First-principles data

Task: estimate the RPBE result for tetragonal NaTi₂CAs (P4mm) (remark: doubtful).
Answer: density of states N(E) averaged over approximately E_F ± 0.2 eV 0.440 states/eV per atom

Task: estimate the BLYP result for a sheet of Cd2FeO6 (remark: doubtful: the run may have ended in a false, metastable or unconverged electronic or spin state).
Answer: density of states N(E) averaged over approximately E_F ± 0.2 eV 1.093 states/eV per atom, spin polarization P close to the Fermi level 5.22 % and largest atomic spin magnetic moment 2.174 Bohr magnetons

Q: What does r2SCAN give for In2AgZn (Fm-3m) (on the lattice of Mg2AgZn)?
A: The density of states N(E) averaged over approximately E_F ± 0.2 eV is 0.411 states/eV per atom, the average electron speed at the Fermi level is 13.62 10⁵ m/s, the C11 is 100.7 GPa, the C12 is 143.3 GPa and the C44 is 3.03 GPa.

Task: estimate the PW91 result for orthorhombic YInGa₂N₄ (Pmmm) (at 5 GPa) (remark: doubtful).
Answer: density of states N(E) averaged over approximately E_F ± 0.2 eV 0.113 states/eV per atom

Task: estimate the PBE result for trigonal VMoN₂ (P3̄m1).
Answer: density of states N(E) averaged over approximately E_F ± 0.2 eV 0.473 states/eV per atom and average electron speed at the Fermi level 4.872 10⁵ m/s

Q: What does GFN1-xTB (tight binding) give for tetragonal titanium diselenide (TiSe₂) (P4₂/nmc) (on the lattice of ZrSe2) (remark: doubtful)?
A: The density of states N(E) averaged over approximately E_F ± 0.2 eV is 1.942 states/eV per atom.

When IrTe2 (P-3m1) is measured, the plasma energy is 4.84 eV (roughly, in the basal plane, at 300 K, by optical reflectance, on a single crystal) and the plasma energy is 4.84 eV (single crystal, in the basal plane, 300 K, reflectance).
Task: estimate the PBEsol result for IrTe2 (P-3m1).
Answer: density of states N(E) averaged over approximately E_F ± 0.2 eV 0.570 states/eV per atom, unscreened plasma energy averaged over polarisation directions 5.173 eV, ħω_p,ab 5.611 eV, ħω_p,c 4.162 eV, orientation-averaged ρλ product 12.62 10⁻¹⁶ Ω m² and basal-plane ρλ 10.83 10⁻¹⁶ Ω m²

Q: What does rev-vdW-DF2 give for hexagonal MnVN₂Br₂ (P6̄m2) (+0.75% biaxial strain in the (0001) plane)?
A: The density of states N(E) averaged over approximately E_F ± 0.2 eV is 0.485 states/eV per atom, the spin polarization P close to the Fermi level is 31.03 %, the largest atomic spin magnetic moment is 4.207 Bohr magnetons, the E_strained − E_unstrained is 1.222 meV/atom and the average in-plane stress (tensile positive) is 1.435 GPa.

Q: What does revPBE give for cubic gold (Au) (Im3̄m)?
A: The density of states N(E) averaged over approximately E_F ± 0.2 eV is 0.295 states/eV per atom and the average electron speed at the Fermi level is 13.66 10⁵ m/s.

Task: estimate the PBE result for monoclinic RuCu (C2/m).
Answer: density of states N(E) averaged over approximately E_F ± 0.2 eV 0.851 states/eV per atom and average electron speed at the Fermi level 3.251 10⁵ m/s

Task: estimate the rev-vdW-DF2 result for cubic Ta₃VC₄ (Pm3̄m) (on the lattice of Hf3VC4).
Answer: density of states N(E) averaged over approximately E_F ± 0.2 eV 0.497 states/eV per atom and spin polarization P close to the Fermi level 12.24 %

Task: estimate the PBE result for trigonal Cs₂MnCuI₆ (P3̄m1).
Answer: density of states N(E) averaged over approximately E_F ± 0.2 eV 0.491 states/eV per atom, spin polarization P close to the Fermi level 75.86 % and largest atomic spin magnetic moment 4.113 Bohr magnetons

Q: What does AM05 give for tetragonal Zr₂Ni (I4/mcm)?
A: The density of states N(E) averaged over approximately E_F ± 0.2 eV is 1.022 states/eV per atom.

Task: estimate the WC result for orthorhombic MnCoPdNi (Pmm2) (-3% biaxial strain in the (001) plane).
Answer: density of states N(E) averaged over approximately E_F ± 0.2 eV 0.844 states/eV per atom, average electron speed at the Fermi level 2.641 10⁵ m/s, spin polarization P close to the Fermi level -44.81 % and largest atomic spin magnetic moment 3.300 Bohr magnetons

Q: What does r2SCAN+rVV10 give for Ta2Si3C3Sn2 (R3m) (on the lattice of Ge2Si3C3Sn2)?
A: The density of states N(E) averaged over approximately E_F ± 0.2 eV is 0.573 states/eV per atom.

Q: What does PBEsol give for tetragonal nickel monoaluminide (NiAl) (P4/nmm)?
A: The density of states N(E) averaged over approximately E_F ± 0.2 eV is 0.573 states/eV per atom, the average electron speed at the Fermi level is 5.011 10⁵ m/s, the unscreened plasma energy averaged over polarisation directions is 5.936 eV, the ħω_p,ab is 6.136 eV, the ħω_p,c is 5.514 eV and the orientation-averaged ρλ product is 7.967 10⁻¹⁶ Ω m².